[PET-MAD-S 1.6 (machine-learned potential)] ZnS (space group No. 186), at 12 GPa, starting from the wurtzite structure: mean atomic volume = 17.4 Å3/atom; vs lab value: ZnS (P63mc) at ambient pressure: volume = 19.81 Å³/atom (diffraction)
[PBEsol] SrBiNO2 (space group No. 140): mean atomic volume = 14.8 Å3/atom
[MACE-MPA-0 (machine-learned potential)] Tl3Cl2I (space group No. 187): mean atomic volume = 38.4 Å3/atom
[r²SCAN] Cd4HgSe5 (space group P63mc): density ρ = 5.965 g/cm^3, mean nearest-neighbor separation = 2.661 Å, lattice parameter along the a axis = 4.352 Å, c-axis length = 35.48 Å
[PBE] Ca2SnTeO6 (space group No. 12), +1.5% biaxial strain in (001), no Poisson relaxation: electron effective mass = 0.45 m_0
[rev-vdW-DF2] graphite (C) (space group P63/mmc), -0.8% biaxial strain in the (0001) plane (remark: without LO-TO splitting): ω_max(Γ) = 1613 cm^-1; vs lab value: unstrained C (graphite, P63/mmc): highest zone-centre phonon = 1588 cm⁻¹ (E2u intralayer mode, IR active, infrared reflectance)
[HSE06@PBE] Cs2Sn4Cl5Br5 (space group Cm), -2.4% uniaxial strain along [100]: calculated energy band gap = 3.72 eV
[PBEsol] Pt2GeSi (space group No. 11), biaxial ε∥ = -1.5%, (010) plane: maximum distance from Si to its first-shell neighbors = 2.935 Å, strain perpendicular to the (010) plane = 1.880 %
[PBEsol] Zr4PtZn (space group No. 12), biaxial ε∥ = -1%, (001) plane: lattice parameter along the a axis = 11.21 Å, b lattice parameter = 3.279 Å, c-axis length = 6.588 Å, density ρ = 8.943 g/cm^3, mean nearest-neighbor separation = 2.850 Å, min. Zn–1NN distance = 2.859 Å
[r2SCAN+rVV10] 1T-PtSe2 (space group No. 164): density of states within about 0.2 eV of the Fermi energy = 0.137 states/eV per atom
[WC] B2 CoGa: mean atomic volume = 11.7 Å3/atom; vs lab value: volume = 11.92 Å³/atom (diffraction)
[PBE] CdZnTe2 (space group No. 160), under an applied pressure of 2 GPa: change in cell volume = -4.547 %
[PBE] NaEuTl2 (space group No. 123) (remark: doubtful): mean magnitude of the group velocity on the Fermi surface = 4.020 10⁵ m/s, spin polarisation of the electronic states near the Fermi level = 16.89 %
[r²SCAN] KMgScH6 (space group No. 187): E_f = -0.21 eV per atom
[r²SCAN] Cu2ScGaO4 (space group No. 164): calculated energy band gap = 1.34 eV
[PBEsol] CdSiN2 (space group No. 160), biaxial ε∥ = +0.5%, (0001) plane (remark: without LO-TO splitting): ω_max(Γ) = 1058 cm^-1
[PBEsol] PbZrO3 (space group No. 38): lattice parameter along the a axis = 4.115 Å, b lattice parameter = 5.862 Å, c-axis length = 5.995 Å, density ρ = 7.955 g/cm^3, mean nearest-neighbor separation = 2.094 Å; vs lab value: a = 4.134, b = 5.89, c = 5.897 Å (diffraction, on the paper's own axes); PbZrO3 (Pbam): density = 8.3 g/cm³
[PET-OMat-S (machine-learned potential)] InGaAlN3 (space group No. 44): Debye temperature from elastic wave velocities = 567.3 K
[r²SCAN] ZnAl2Se4 (space group I-4): lowest ω_opt(Γ) (< 0 if imaginary) = 85.28 cm^-1
[LAK] ZrTi2Nb2N5 (space group No. 160), -3.6% uniaxial strain parallel to [0001] (remark: doubtful: the k-mesh, or the interpolation on it, may be too coarse): density of states within about 0.2 eV of the Fermi energy = 0.414 states/eV per atom
[PBEsol] PbTa2O6 (space group No. 62): maximum distance from Pb to its first-shell neighbors = 2.714 Å
[PBEsol] Sr2HfZrO6 (space group No. 123), under an applied pressure of 6 GPa: calculated energy band gap = 3.52 eV
[CHGNet 0.3.0 (machine-learned potential)] InC (space group No. 194) (remark: without LO-TO splitting): ω_max(Γ) = 439 cm^-1
[PET-MAD-S 1.6 (machine-learned potential)] BaGa2H2 (space group No. 164), +3% uniaxial strain parallel to [0001]: mean atomic volume = 17.8 Å3/atom; vs lab value: unstrained BaGa2H2 (P-3m1): volume = 17.40 Å³/atom (diffraction)
[MACE-MPA-0 (machine-learned potential)] Zr2Ti2NbN5 (space group Immm), -1.5% biaxial strain in the (100) plane: strain energy per atom = 6.859 meV/atom, average in-plane stress (σxx + σyy)/2 (tensile > 0) = -6.749 GPa
[LDA] cubic Cs3Sb (space group Fm-3m): mh* (harmonic average over directions) = 0.633 m_0
[PBE+D3] Cd2Zn2S3Te (space group No. 156) (remark: without LO-TO splitting): ω_max(Γ) = 335 cm^-1
[r²SCAN] CuBiCl4 (space group No. 65): electron effective mass = 1.01 m_0
[GLLB-SC] AsI3 (space group No. 148): electron effective mass = 0.67 m_0
[PBEsol] PbBr2 (space group No. 136): mean atomic volume = 37.4 Å3/atom; vs lab value: PbBr2 (Pnma): volume = 30.34 Å³/atom (diffraction)
[r²SCAN] HfWO4 (space group No. 65), -1.5% biaxial strain in (001), no Poisson relaxation: density of states within about 0.2 eV of the Fermi energy = 0.707 states/eV per atom, strain energy per atom = 9.477 meV/atom, average in-plane stress (σxx + σyy)/2 (tensile > 0) = -8.799 GPa
[MACE-MPA-0 (machine-learned potential)] CaMnPBr (space group No. 123) (remark: not the ground state): lowest ω_opt(Γ) (< 0 if imaginary) = 32.95 cm^-1